Ba2CaAu3Bi4 (P-4m2, tetragonal) was studied in r2SCAN+rVV10, where its mean atomic volume equals 30.1 Å³ per atom.
Ti2CoIrAs2 (Pm, monoclinic) was studied in r²SCAN, where its mean atomic volume equals 15.8 Å³ per atom.
CsGd2Ag3Se5 (Cmcm, orthorhombic) was studied in r2SCAN+rVV10, where its mean atomic volume equals 26.3 Å³ per atom. Experimentally, it has a volume of 26.35 Å³/atom (diffraction).
Within r2SCAN+rVV10, Cs5CuBi2 (R-3m, rhombohedral) is found to have a mean atomic volume of 45.0 Å³ per atom.
Within r²SCAN, SrNiZnGa (R3m, rhombohedral) is found to have a mean atomic volume of 21.0 Å³ per atom.
Ni12SiAs3 (P4/mmm, tetragonal) was studied in r²SCAN, where its mean atomic volume equals 11.0 Å³ per atom.
K9Y3Si12O32F2 (P-1, triclinic) was studied in r²SCAN, where its mean atomic volume equals 15.1 Å³ per atom. As measured, it has a volume of 14.94 Å³/atom (298 K, diffraction).
RbTlHgCl4 (P21/m) was studied in r2SCAN+rVV10, where its mean atomic volume equals 30.6 Å³ per atom.
CdCl2·2H2O (C2/m, monoclinic) was studied in r2SCAN+rVV10, where its mean atomic volume equals 13.6 Å³ per atom.
Within r²SCAN, Pd8SnP2 (C2/m, monoclinic) is found to have a mean atomic volume of 15.3 Å³ per atom.
CuVTe2 (P2_1/m, monoclinic) was studied in r²SCAN, where its mean atomic volume equals 23.0 Å³ per atom.
KCmO2 (R-3m, rhombohedral) was studied in r²SCAN, where its mean atomic volume equals 17.3 Å³ per atom.
Within r²SCAN, RbLi3(NO3)4 (R32, rhombohedral) is found to have a mean atomic volume of 11.6 Å³ per atom.
CsICl4 (C2/c, monoclinic) was studied in r2SCAN+rVV10, where its mean atomic volume equals 32.7 Å³ per atom.
La2CS (R-3m, rhombohedral) was studied in r²SCAN, where its mean atomic volume equals 23.6 Å³ per atom.
Within r2SCAN+rVV10, KLuBeTe3 (Cmcm, orthorhombic) is found to have a mean atomic volume of 30.5 Å³ per atom.
Within r²SCAN, Cs2KTbF6 (I4/m, tetragonal) is found to have a mean atomic volume of 21.1 Å³ per atom.
C11H8Fe2O8S3 (P-1, triclinic) was studied in r2SCAN+rVV10, where its mean atomic volume equals 12.5 Å³ per atom.
Within r²SCAN, AlB2-type HoB2 is found to have a mean atomic volume of 11.9 Å³ per atom. In experiments on it, the volume is 11.85 Å³/atom (diffraction).
Within r2SCAN+rVV10, C11H9ClN2 (P-1, triclinic) is found to have a mean atomic volume of 9.8 Å³ per atom. Experimentally, C11H9ClN2 (P-1) has a volume of 10.29 Å³/atom (119 K, diffraction).
Within r²SCAN, Zr6OS (R-3, rhombohedral) is found to have a mean atomic volume of 19.9 Å³ per atom.
Within r²SCAN, ZrAgZn11 (C2/m, monoclinic) is found to have a mean atomic volume of 14.9 Å³ per atom.
Y3Mg2Au4 (Amm2, orthorhombic) was studied in r²SCAN, where its mean atomic volume equals 22.1 Å³ per atom.
Hf2Ni2Rh4B (I4/mmm, tetragonal) was studied in r²SCAN, where its mean atomic volume equals 13.4 Å³ per atom.
Cs4(O2)6Br (Im-3, cubic) was studied in r²SCAN, where its mean atomic volume equals 22.8 Å³ per atom.
Cs2Sr2NpO6 (C2/m, monoclinic) was studied in r2SCAN+U, where its mean atomic volume equals 21.4 Å³ per atom.
Cu2MgRh4S8 (R-3m) was studied in r²SCAN, where its mean atomic volume equals 16.5 Å³ per atom.
Fe6RhPd5 (Immm) was studied in r²SCAN, where its mean atomic volume equals 13.7 Å³ per atom.
Within r²SCAN, Cs2BaOs3O12 (R-3m, rhombohedral) is found to have a mean atomic volume of 15.7 Å³ per atom.
SrSn4Te6 (P1, triclinic) was studied in r2SCAN+rVV10, where its mean atomic volume equals 34.8 Å³ per atom.
La4Bi2O (I4/mmm) was studied in r2SCAN+rVV10, where its mean atomic volume equals 29.7 Å³ per atom.
Within r²SCAN, Y2MnRh3 (R-3m, rhombohedral) is found to have a mean atomic volume of 17.8 Å³ per atom.